Task: estimate the SevenNet-0 (machine-learned potential) result for intermetallic TaW6 (space group Fmmm).
Answer: formation energy -0.06 eV/atom

Q: What does PBEsol give for the ordered Ga0.6Al0.4As (11-20) surface (space group R3m) (8.0 Å film)?
A: The E_vac − E_CBM is 4.19 eV.

Task: estimate the PBEsol result for Hf substituting for Bi in tetragonal scheelite BiVO4 (space group I41/a) (1 in 4).
Answer: substitution energy E_sub -4.87 eV

Task: estimate the MACE-MPA-0 (machine-learned potential) result for LiBiO3 (lithium bismuth oxide) (space group R-3).
Answer: average volume per atom 13.0 Å3/atom

Task: estimate the PBE result for a (10-10) film of NbN (about 8 Å thick).
Answer: workfunction 3.57 eV

Task: estimate the vdW-DF-C09 result for the neutral Si vacancy (VSi) (next to 4 Ir, 2 Pt and 2 Si) in IrPtSi2 (iridium platinum silicide) (space group Pmc21) (32-atom cell).
Answer: density of states N(E) averaged over approximately EF ± 0.4 eV 0.264 states/eV per atom

Q: What does LDA give for a nanosheet of PtSnS2Se2 (space group C2/m) (1 layer)?
A: The conduction-band effective mass is 0.50 m0.

Q: What does PBEsol give for a neutral Al-on-In antisite in ScInAlN3 (space group P3m1) (24-atom cell, from the pure elements)?
A: The defect formation energy is -2.52 eV.

Q: What does PBE give for the B2 AlIr (110) surface (space group Pm-3m) (8.4 Å film)?
A: The density of states N(E) averaged over approximately EF ± 0.2 eV is 0.403 states/eV per atom.

Q: What does PET-OMat-S+D3(BJ) (machine-learned potential) give for a nanosheet of ordered GaTe0.5S0.5 (space group R3m) (1 layer)?
A: The cleavage energy Ecl is 0.30 J m⁻².

Task: estimate the PBE+D3 result for the (11-20) surface of GaBAsSb (space group R3m) (7.7 Å film).
Answer: ionization potential (IP) 4.82 eV

Task: estimate the PET-MAD-S 1.6 (machine-learned potential) result for the Ca2F3Cl (11-20) surface (space group R3m) (3.9 Å film).
Answer: surface energy per unit area 0.54 J m⁻²

Task: estimate the LDA result for Bh PtCo.
Answer: density of states N(E) averaged over approximately EF ± 0.2 eV 1.027 states/eV per atom, average Fermi velocity 3.596 10⁵ m/s, spin polarization ratio near the Fermi energy -62.66 % and largest single-site spin moment (m_max) 1.815 μB
In experiments on PtCo (P4/mmm), the ordered moment is 1.7 μB (powder, for Co, neutron diffraction).

Task: estimate the vdW-DF result for a nanosheet of NbSSe (space group R3m) (3 layers).
Answer: density of states N(E) averaged over approximately EF ± 0.2 eV 0.911 states/eV per atom

Task: estimate the AM05 result for the neutral H vacancy (VH) in SrHBr (space group P4/nmm) (24-atom cell, from the pure elements) (remark: doubtful: it includes the strain energy of another functional's geometry).
Answer: defect formation energy 1.78 eV

Q: What does r2SCAN give for ZnVF5 (space group C2/c)?
A: The largest single-site spin moment (m_max) is 1.872 μB.

Task: estimate the PBEsol result for a neutral In vacancy in In2AlAs3 (space group I-4m2) (30-atom cell, from the pure elements).
Answer: defect formation energy 3.35 eV

Task: estimate the PBEsol result for Ag3Ca3P2As (space group P-62m) (remark: doubtful).
Answer: average high-frequency dielectric constant 24.35 and mean long-wavelength refractive index 4.934

Q: What does PET-OMat-S (machine-learned potential) give for layered hexagonal AlN (space group P63/mmc)?
A: The average volume per atom is 9.9 Å3/atom.
Experimentally, AlN (P63mc) has a volume of 10.43 Å³/atom (diffraction).

Task: estimate the HSE06 result for the (100) surface of Al3PAs2 (space group I-4m2) (5.9 Å film).
Answer: ionization potential (IP) 5.88 eV

Q: What does r2SCAN give for a neutral Sn vacancy in SnGe (space group Pmma) (32-atom cell, Ge-rich)?
A: The defect formation energy is 1.95 eV.

Task: estimate the WC result for a nanosheet of CrSiS3 (remark: not the ground state).
Answer: ionization potential (IP) 5.88 eV

Q: What does PBE give for Hf on the Nb site (HfNb) in intermetallic TiNbRu4Al2 (space group R-3m) (1 in 4) (remark: doubtful)?
A: The density of states N(E) averaged over approximately EF ± 0.4 eV is 0.548 states/eV per atom.

Q: What does PET-MAD-S 1.6 (machine-learned potential) give for PbSn4SeTe4 (space group I4mm)?
A: The average volume per atom is 32.2 Å3/atom.